Calculated properties

Formula & Symmetry & System & lab value & Functional & Remark & Result \\
\hline
Cu$_{11}$Ta$_6$O$_{26}$ & P$\bar{1}$ & - & - & r2SCAN+U & - & bulk modulus B 85 GPa \\
orthorhombic zinc silicon nitride & - & - & - & r2SCAN & - & atomic volume 10.3 Å³/atom \\
K$_5$AgI$_4$ & I4/mmm & - & - & r2SCAN+rVV10 & - & atomic volume 42.5 Å³/atom \\
In$_3$Se$_2$ & R$\bar{3}$m & - & - & r2SCAN & - & r2SCAN electron-phonon resistivity at 300 K in the lowest-resistivity direction, including any SOC correction 41.48 uOhm cm \\
CuNbO$_3$F & P$\bar{1}$ & temperature: 300, mass of: Cu, mass: 200.0 & - & Boltzmann equation in the hybrid HSE06, with Cu's mass set to 200 & without scattering by spins & κ$_L$ along b at 300 K (BTE, HSE06, one element's mass modified) 4.43 W m⁻¹ K⁻¹; lattice thermal conductivity along the c axis at 300 K (BTE, HSE06) with the atomic mass of one element altered 7.47 W m⁻¹ K⁻¹ \\
SrTi4O9 & P4/n & - & - & HSE06 & - & calculated smallest direct gap 4.69 eV; calculated fundamental gap including spin–orbit effects 4.68 eV; density ρ 3.61 g/cm^3; decomposition energy ΔE$_d$ (compound minus competing phases) 103 meV/atom \\
ZrSn$_2$O$_6$ & P$\bar{3}$1m & - & - & r2SCAN & - & atomic volume 12.2 Å³/atom \\
CaCd$_4$In & P6/mmm & - & - & Meep, on r2SCAN & - & contrast of the reticle's dense line/space pattern 95.7 %; mask's best-focus shift between two pitches 21.5 nm \\
Ti5Re4Al & P4/mmm & - & - & r2SCAN & - & atomic volume 15.2 Å³/atom \\
UNi$_4$P$_2$ & P4$_2$/mnm & - & - & r2SCAN & - & net spin moment 0.00 μ_B/atom \\
Sr$_2$NI (strontium nitride iodide) & R$\bar{3}$m & - & - & HSE06 & - & calculated smallest direct gap 2.84 eV \\
Mg$_3$ZnS$_4$ & Pmn2$_1$ & temperature: 300 & - & r2SCAN & - & maximum directional lattice thermal conductivity at 300 K from the Boltzmann transport equation with r2SCAN 14.45 W m⁻¹ K⁻¹; direction-averaged phonon thermal conductivity of the isotopically pure crystal at 300 K from the Boltzmann transport equation with r2SCAN 14.51 W m⁻¹ K⁻¹; relative weight of four-phonon processes in the scattering of heat-conducting phonons at 300 K (r2SCAN Boltzmann transport) 9.3 %; thermal-conductivity-weighted median phonon mean free path at 300 K from r2SCAN BTE calculations 95.7 nm; κ$_{ph}$,a (300 K, r2SCAN BTE) 14.30 W m⁻¹ K⁻¹; κ$_L$ along b at 300 K (r2SCAN, phonon BTE) 12.83 W m⁻¹ K⁻¹ \\
Cd$_4$SeS$_3$ & Pmn2$_1$ & - & - & HSEsol & - & static dielectric constant κ 8.6 \\
YInN$_2$ & Pmma & - & - & HSE06 & - & maximum directional lattice thermal conductivity κ$_{lat}$ at T = 300 K (BTE with HSE06 force constants) 24.49 W m⁻¹ K⁻¹ \\
Ca(BrO$_3$)$_2$·H$_2$O & P2$_1$/c & (110) surface & - & r2SCAN & - & surface formation energy 0.33 J m-2 \\
Mg$_2$ZnS$_3$ & Cmc2$_1$ & temperature: 300 & - & Boltzmann equation in r2SCAN+rVV10 & - & direction-averaged lattice thermal conductivity κ$_L$ at 300 K from dispersion-corrected r2SCAN 14.05 W m⁻¹ K⁻¹; worst-direction phonon thermal conductivity k$_{ph}$ at 300 K (Boltzmann transport, r2SCAN) 12.91 W m⁻¹ K⁻¹; κ$_L$ anisotropy (max/min) at 300 K from the r²SCAN phonon BTE 1.20; r2SCAN Boltzmann-equation mean phonon linewidth relative to frequency at 300 K 0.92 %; wave-like tunneling fraction of the lattice thermal conductivity at 300 K from the Boltzmann transport equation with r2SCAN 1.21 % \\
SnS$_2$ (tin(IV) sulfide) & Fd$\bar{3}$m & (111) surface & - & r2SCAN & - & surface formation energy 0.39 J m-2 \\
Ba3Nb2S7 & I4/mmm & - & - & a learned potential, harmonic, on a structure that the potential relaxed and DFT didn't & - & wavenumber of the lowest-lying q = 0 optical phonon computed with an ML potential (negative for an unstable mode) 44 cm-1; ω$_{max}$(Γ) (MLIP, no LO-TO splitting) 396 cm-1; phonon ω$_{min}$ over cell-doubling q (ML potential, < 0 if imaginary) 26 cm-1; largest imaginary phonon frequency from a machine-learning potential (given as negative, 0 if none) 0 cm-1; highest phonon wavenumber calculated with a machine-learning force field 483 cm-1; average vibrational frequency calculated with a machine-learned force field 177 cm-1 \\
Ca$_2$MgZn & Cmcm & - & - & r2SCAN & - & formation energy per atom -0.17 eV/atom \\
Ca$_3$CdO$_4$ & Cmmm & - & - & derived from AMSET without the carriers' screening of phonons (r2SCAN's bands fitted to HSE06's, with spin-orbit coupling), and from the phonons' Boltzmann equation (r2SCAN+rVV10) & - & ZT_max (n-type, T = 900 K, κ$_{ph}$ scaled from 300 K) 0.055 \\
Sr$_2$ZnS$_3$ & Pnma & - & - & r2SCAN & - & density ρ 3.94 g/cm^3; decomposition energy ΔE$_d$ (compound minus competing phases) 36 meV/atom; atomisation energy per atom 4.25 eV/atom \\
HgZnSeS & R3m & - & - & Boltzmann equation in r2SCAN & - & wave-like tunneling fraction of the lattice thermal conductivity at 300 K from the Boltzmann transport equation with r2SCAN 3.91 %; κ$_L$ anisotropy (max/min) at 300 K from the r²SCAN phonon BTE 2.00; worst-direction phonon thermal conductivity k$_{ph}$ at 300 K (Boltzmann transport, r2SCAN) 1.21 W m⁻¹ K⁻¹; r2SCAN Boltzmann-equation mean phonon linewidth relative to frequency at 300 K 4.81 %; directionally averaged lattice contribution to the thermal conductivity at 300 K (DFT, r2SCAN) 2.02 W m⁻¹ K⁻¹ \\
orthopyroxene magnesium metagermanate & - & - & highest zone-centre phonon = 903 cm⁻¹ (powder, micro-Raman spectroscopy) & HSE06 & without LO-TO splitting & highest optical phonon frequency at Γ 928 cm-1 \\
MgZr$_5$N$_6$ & C2/m & - & - & r2SCAN & - & r2SCAN electron-phonon resistivity at 300 K in the lowest-resistivity direction, including any SOC correction 18.74 uOhm cm \\
Sr$_{12}$Co$_{10}$O$_{27}$ & P1 & - & - & r2SCAN+U & - & density ρ 5.13 g/cm^3; decomposition energy ΔE$_d$ (compound minus competing phases) 42 meV/atom; DOS(E$_F$) 0.13 per eV per atom \\
Ti6ON2 & P-31m & - & - & r2SCAN & - & formation energy per atom -1.59 eV/atom \\
SrCaGe & Pnma & - & - & r2SCAN with independent particles and HSE06's gap, where absorption reaches 1 per μm & - & E(α = 1 μm⁻¹) 0.91 eV \\
AgIn$_2$AsS$_2$ & I$\bar{4}$m2 & - & - & r2SCAN & - & atomic volume 25.9 Å³/atom \\
Er3RhZn2 & P-3m1 & - & - & r2SCAN & - & formation energy per atom -0.61 eV/atom \\
LiRhSnO4 & Imma & (011) surface & - & r2SCAN & may be polar & surface formation energy 1.06 J m-2 \\
Y$_2$NiZnSi$_2$ & P$\bar{6}$m2 & spin-orbit: if heavy & - & phonons alone in r2SCAN, at 300 K & - & phonon-limited electrical resistivity at 300 K 47.24 uOhm cm; electronic mean free path ℓ at T = 300 K from r²SCAN, with any spin–orbit coupling correction included 4.0 nm \\
D019 Zr$_3$Al & - & - & - & r2SCAN & - & bulk modulus B 102 GPa \\